First-principles data

* AgCuHgSiSe4 (space group I-4, tetragonal): HSE06 net spin moment 0.00 μB per atom
* Pt15HfSe16 (space group Fmm2): r2SCAN average volume per atom 21.9 Å³ per atom
* Tb2Ir2Sn (space group C2/c, monoclinic), (010) surface: r2SCAN surface energy γ 1.24 J/m²
* AgBS2 (space group I-42d, tetragonal): r2SCAN net spin moment 0.00 μB per atom
* Cu3Ga (space group P63/mmc): r2SCAN+rVV10 average volume per atom 12.0 Å³ per atom
* LiDySe2 (space group R-3m, rhombohedral): r2SCAN+rVV10 volumetric mass density 5.97 g/cc, energy relative to competing phases -64 meV/atom
* KYSiS4 (space group P2_1, monoclinic): the study of doping limits (r2SCAN, against HSE06's band edges) upper limit of the Fermi level under n-type doping, measured down from the CBM 0.88 eV, p-type doping limit above the VBM 0.11 eV
* Zr2Zn3Ga3 (space group Pmmm, orthorhombic), (111) surface: r2SCAN work function φ 4.15 eV
* zinc-blende GeSi, Co replacing Si: the study of a defect (r2SCAN, against HSE06's band edges) defect formation energy E_f (EF at midgap, most favorable chemical potentials) 2.84 eV
* LaMn2Si2 (space group I4/mmm, tetragonal), (103) surface: r2SCAN surface energy γ 1.17 J/m²
* Cu2GeTeS2 (space group Imm2, orthorhombic): the study of doping limits (r2SCAN+rVV10, against HSE06's band edges) upper limit of the Fermi level under n-type doping, measured down from the CBM 0.22 eV, p-type doping limit above the VBM -0.54 eV
* Ge-I: the study of doping limits (r2SCAN, against HSE06's band edges) upper limit of the Fermi level under n-type doping, measured down from the CBM -0.43 eV, p-type doping limit above the VBM -1.67 eV, minimum of the electron and hole doping limits -1.67 eV
* Al15BC8S8 (space group C2, monoclinic): r2SCANh formation energy -0.69 eV/atom
* BeZnSi2P4 (space group I-4, tetragonal): r2SCAN (remark: no self-trapped carrier was found) self-trapped hole (STH) binding energy 0.00 eV
* GaAl3O6 (space group R-3, rhombohedral): DD-RSH-CAM bandgap calculated with the DD-RSH-CAM functional 8.72 eV [experiment: GaAl3O6 (alloy, R-3c): band gap = 7.88 eV (film, XPS energy-loss onset)]
* Cu2Ga2Te3S (space group C2, monoclinic): r2SCAN+rVV10 average volume per atom 24.6 Å³ per atom